Calculated properties

Ba1 O3 Sb1 [I4/m] | r²SCAN | theoretical band gap: 1.01 eV; vs experimental value: Ba1 O3 Sb1 (breathing-distorted cubic perovskite, Fm-3m): smallest direct gap 2.54 eV (powder, 300 K, diffuse reflectance spectroscopy)